First-principles data

## O8Sr2Tl3Y (P21/m)
r²SCAN results
heat of formation: -2.02 eV/atom

## NaCl-type KI(100)/rhombohedral GaBO3(10-14) stack
r2SCAN+rVV10 results
work of separation W_sep: 0.261 J/m²
minimum atom–atom distance between film and substrate: 2.99 Å
interface dipole: -0.331 eV

## orthorhombic BeSiN2 (Pna21)
r²SCAN results
V/N: 8.3 Å3/atom
observed: volume = 8.36 Å³/atom (diffraction)

## tetragonal ZnF2(101)/TiO2(100) (P42/mnm) stack
r2SCAN+rVV10 results
work of separation W_sep: 1.82 J/m²
minimum atom–atom distance between film and substrate: 1.97 Å
interface dipole: -0.499 eV

## TiN(001) on YPO4(100) (zircon structure)
r2SCAN+rVV10 results
remark: this method failed a lab check: a work of adhesion's change between two substrates
work of separation W_sep: 0.790 J/m²
work of adhesion (lesser of the work of separation and twice the metal surface energy): 0.792 J/m²
Young contact angle θY: 124 deg

## film of rhombohedral Sb(0001) on trigonal MgI2(0001), lattice match 2
r2SCAN+rVV10 with HSE06 band edges results
remark: this method failed a lab check: a barrier's change between two metals on one substrate
φBn: 1.32 eV
φBp: 2.82 eV

## BaZnO2 (P3121)
HSE results
theoretical energy gap: 3.94 eV

## CdGeIn3N5 (P21)
HSE results
theoretical direct band gap: 1.19 eV
theoretical electronic band gap Eg with SOC included: 1.19 eV

## Cu(001) on ZrO2(100) (polar orthorhombic hafnia structure)
r2SCAN+rVV10 with HSE06 band edges results
φBn: 1.37 eV
observed: Cu on ZrO2: Schottky barrier for electrons = 3.25 eV (ALD film on (100) Si, internal photoemission)

## face-centered cubic Pt(100)/orthorhombic PtGe(011) stack, lattice match 4
r2SCAN+rVV10 results
work of separation W_sep: 3.43 J/m²
minimum atom–atom distance between film and substrate: 2.33 Å
work function of Pt minus that of PtGe: 0.890 eV

## β-Ga2O3/β-In0.5Al0.5GaO3, pseudomorphic on β-Ga2O3(001)
a dielectric-dependent hybrid + SOC results
ΔEc (β-In0.5Al0.5GaO3 relative to β-Ga2O3): -0.0594 eV
theoretical band gap Eg of β-Ga2O3: 5.04 eV
theoretical band gap Eg of β-In0.5Al0.5GaO3: 4.81 eV

## P6/mmm LaGa2(10-12) on Fm-3m NaBr(100)
r2SCAN+rVV10 results
minimum atom–atom distance between film and substrate: 2.97 Å
interface dipole: 0.990 eV